Computed values

## MoNbAs3 (C2/m), neutral antisite Mo on the Nb sublattice, 30-atom cell, from the pure elements
r²SCAN results
defect formation energy: 0.5 eV

## Pd3In (Pm-3m), (311) surface plane, 4.8 Å film
HSE06 results
remark: doubtful: it includes the strain energy of another functional's geometry
γ_surf: 1.4 J/m2

## ordered GaP0.4As0.2Sb0.4 (Imm2), (100) surface plane, 8.1 Å film
HISS results
theoretical band gap: 1.4 eV

## InGaAs2 (P-4m2)
r2SCAN+D3(BJ)-ATM results
V/N: 25 Å3/atom

## ScCo4Sb2 (P4_2/mnm), (100) surface plane, 10.9 Å film
HSEsol results
electronic DOS in a window of about ±0.2 eV centered on the Fermi energy: 0.162 states/eV per atom
degree of spin polarisation around EF: 36.95 %
maximum spin magnetic moment on a single atom: 2.100 Bohr magnetons

## IrPt2S6 (C2/m)
r2SCAN+D3(BJ) results
lattice constant a: 10.79 angstrom
b-axis lattice constant: 3.524 angstrom
unit-cell parameter c: 9.794 angstrom
theoretical density: 7.495 g/cc
nearest-neighbor distance averaged over all atoms: 2.370 angstrom
conventional unit cell angle β: 112.8 deg

## Co3Ni4Al7 (P4mm), Fe substituting for Al (site 1 of 7), 14.3% Fe
LAK results
degree of spin polarisation around EF: -21.14 %
maximum spin magnetic moment on a single atom: 3.286 Bohr magnetons

## Tb2O2Te (I4/mmm)
SevenNet-l3i5 (machine-learned potential) results
V/N: 20 Å3/atom
experiment: volume = 19.32 Å³/atom (diffraction)

## Ni2CuSn (Pmmm)
r²SCAN results
theoretical density: 9.588 g/cc
nearest-neighbor distance averaged over all atoms: 2.611 angstrom
lattice constant a: 3.696 angstrom
b-axis lattice constant: 7.419 angstrom
unit-cell parameter c: 7.571 angstrom
average bond length from Ni to its 12 closest atoms: 2.633 angstrom

## Fe2Si (P-3m1), (11-20) surface, 5.8 Å film
r²SCAN results
electronic DOS in a window of about ±0.2 eV centered on the Fermi energy: 0.745 states/eV per atom
degree of spin polarisation around EF: -36.63 %
maximum spin magnetic moment on a single atom: 2.758 Bohr magnetons

## Y3Co2 (P-3m1)
r²SCAN results
electronic DOS in a window of about ±0.2 eV centered on the Fermi energy: 0.652 states/eV per atom

## Ti4Ga2AlGe5 (C2), substitutional Nb impurity at the Ti site (12-fold site), 1 in 16
r²SCAN results
lattice constant a: 5.232 angstrom
b-axis lattice constant: 5.232 angstrom
unit-cell parameter c: 14.22 angstrom
mean dopant-site bond length (CN = 12): 2.922 angstrom
per-atom volume change ΔV/V0: 0.142 %